First-principles data

formula, space group, theory, volume [Å³/atom], expt.
lanthanum lutetium germanide (La₃Lu₂Ge₃), P6₃/mcm, r2SCAN, 27.3, -
Sr₃AsN, P6₃/mmc, HSE06, 26.4, -
Ca₃SiO, P6₃/mmc, HSE06, 21.0, Ca3SiO (Pnma): volume = 20.98 Å³/atom (diffraction)
samarium cadmium germanide (Sm₂CdGe₂), P4/mbm, r2SCAN, 23.5, -